Computed values

## Cs2CeCl6 (Fm-3m)
r2SCAN+rVV10 results
total magnetic moment per atom: 0.00 Bohr magnetons per atom

## Ra₃PtI₄ (P6₃/m)
r2SCAN+rVV10 results
mass of iodine liberated in step 1 relative to initial sample mass: 9.2 %

## Ti2NiAs (R3m)
PBE results
ΔEf: -0.35 eV/atom

## NiSbP (Cc)
HSE06 results
calculated band gap: 1.03 eV

## CePdIn (P-62m)
PBE results
total magnetic moment per atom: 0.06 Bohr magnetons per atom

## NaSbSe₂ (C2/c)
r2SCAN+rVV10 results
total magnetic moment per atom: 0.00 Bohr magnetons per atom

## LiSrF₃ (R3̄c)
PBE0 results
calculated band gap: 10.47 eV

## LaPt₂Al (Cmcm)
r2SCAN results
ΔEf: -1.23 eV/atom

## Mg3PN (I4/mcm)
r2SCAN+rVV10 results
total magnetic moment per atom: 0.00 Bohr magnetons per atom

## magnesium pyrovanadate (P3̄1m)
r2SCAN results
K0: 95 GPa

## FrCs₂AgAt₄ (I4̄2m)
r2SCAN results
total magnetic moment per atom: 0.00 Bohr magnetons per atom

## MnOsSi (Pnma)
r2SCAN with spin-orbit coupling, self-consistent results
magnetic anisotropy energy density K calculated self-consistently with r²SCAN: 0.42 MJ/m³
self-consistent r2SCAN magnetic anisotropy energy per magnetic atom: 0.112 meV

## Cs2HgZnF6 (Fm-3m)
HSE06 results
ΔEf: -2.36 eV/atom

## lanthanum yttrium sulfide (Cmcm)
HSE06 results
calculated direct band gap: 2.06 eV
expt.: LaYS3 (P21/m): band gap = 2.0 eV (at an unstated temperature)

## Hf2Ti2SbAs (P4mm)
r2SCAN results
mean atomic volume: 18.6 Å³/atom

## CsPaSe₃ (Cmcm)
r2SCAN+rVV10 results
ΔEf: -1.62 eV/atom

## YZnAsO (P4/nmm)
HSE06 results
calculated band gap: 1.81 eV
expt.: band gap = 1.9 eV (optical)

## AgAsSe₂ (C2/c)
r2SCAN results
mean atomic volume: 23.1 Å³/atom
expt.: AgAsSe2 (R-3m): volume = 22.54 Å³/atom (diffraction)

## CaCr2O4 (Pmmn)
r2SCAN+rVV10 results
total magnetic moment per atom: 0.00 Bohr magnetons per atom

## Bi2AlI5 (C2/m)
r2SCAN+D4 results
density: 5.23 g/cc
energy above the convex hull of competing phases: 33 meV/atom

## rock-salt LaN (Fm-3m)
r2SCAN results
ΔEf: -1.52 eV/atom
expt.: formation enthalpy = -299.2 kJ/mol (cubic, 298 K)

## Ba₂MnSiO₆ (C2/c)
r2SCAN+U results
mean atomic volume: 14.4 Å³/atom

## LiNb₂O₄ (Pnnm)
r2SCAN results
ΔEf: -2.58 eV/atom

## Ni8GaSi (P4/m)
r2SCAN+rVV10 results
total magnetic moment per atom: 0.28 Bohr magnetons per atom

## KMgAlP₂ (C2/m)
LAK results
energy above the convex hull of competing phases: 34 meV/atom

## K₄IrO₄ (I4/m)
r2SCAN results
density: 4.19 g/cc
energy above the convex hull of competing phases: -93 meV/atom
cohesive energy per atom: 3.83 eV/atom

## KLa2NiO5 (P21/c)
r2SCANh results
maximum atomic magnetic moment μ_max: 0.81 μB
μ0M: 0.09 T
energy of the lowest non-ferromagnetic order relative to the ferromagnetic state: 0.0 meV per magnetic atom

## BaMgNH (P4/nmm)
HSE06 results
calculated direct band gap: 2.92 eV

## Mn₂Fe₆O₁₁ (P1)
r2SCAN+U results
maximum atomic magnetic moment μ_max: 3.91 μB
μ0M: 0.00 T
energy of the lowest non-ferromagnetic order relative to the ferromagnetic state: -192 meV per magnetic atom

## CsLaTa2O7 (P4/mmm)
r2SCANh results
total magnetic moment per atom: 0.00 Bohr magnetons per atom

## Tc4Al11 (P-1)
r2SCAN results
total magnetic moment per atom: 0.00 Bohr magnetons per atom

## ErPtAl (P6̄2m)
PBE results
density: 11.04 g/cc
energy above the convex hull of competing phases: 24 meV/atom
DOS at the Fermi level: 0.72 per eV per atom